Q: What does PBEsol+DMFT give for Nb₂TaSi₂ (space group P4/mbm)?
A: The largest long-lived d-shell local moment in the paramagnetic state is 0.061 Bohr magnetons, the maximum equal-time d-shell moment is 1.704 Bohr magnetons and the m*/m_band is 1.046.

Task: estimate the evGW0@PBEsol result for Hg₂Cs₂S₃ (space group C2/m).
Answer: theoretical minimum vertical band gap 1.575 eV

Q: What does SevenNet-l3i5 (machine-learned potential) give for CuAs2O6 (space group P-1)?
A: The bulk modulus K is 23 GPa.

Q: What does GLLB-SC give for Ga₂In₄Se₅S (space group P3m1)?
A: The CBM effective mass is 0.15 m_e.

Q: What does Stillinger-Weber (force field) give for Hg₂Zn₃STe₄ (space group R3m)?
A: The lowest zone-center optical phonon frequency (negative if imaginary) is 26.64 cm^-1.

Task: estimate the vdW-DF2 result for TaTiHf₂O₈ (space group C2/m) (remark: doubtful: it includes the strain energy of another functional's geometry).
Answer: ΔEf -3.6 eV/atom

Q: What does DFT (PBEsol) give for ZrMnRh2 (space group P4/mmm)?
A: The ΔEf is -0.6 eV/atom.

Task: estimate the DFT (PBEsol) result for CaUO4 (space group R-3m).
Answer: a-axis lattice constant 3.846 Å, c-axis lattice parameter 17.56 Å, density ρ 7.574 g/cc and mean nearest-neighbour (NN) spacing 2.146 Å
In experiments on it, a = 3.877 Å (powder X-ray diffraction) and the density is 7.45 g/cm³.

Task: estimate the MACE-MPA-0 (machine-learned potential) result for Zn₁₁Mn₃ (space group Immm) ((001) biaxial strain, ε∥ = -3%, ε⊥ = 0).
Answer: total energy per atom referenced to zero strain 16.61 meV per atom and direction-averaged in-plane stress σip (positive for tension) -6.452 GPa

Task: estimate the SOGGA11-X result for Ge₂ZrSnO₆ (space group Pm).
Answer: theoretical VBM–CBM gap 5.6 eV

Q: What does DFT (PBEsol) give for La2Cu2O5 (space group Pbam)?
A: The atomic volume is 12 Å³ per atom.
Experiment gives La2Cu2O5 (Pbam) a volume of 12.44 Å³/atom (10 K, diffraction).

Task: estimate the r²SCAN+D3(BJ) result for HfO₃ (space group Cmcm) ((010) biaxial strain, ε = -1%).
Answer: theoretical VBM–CBM gap 3.5 eV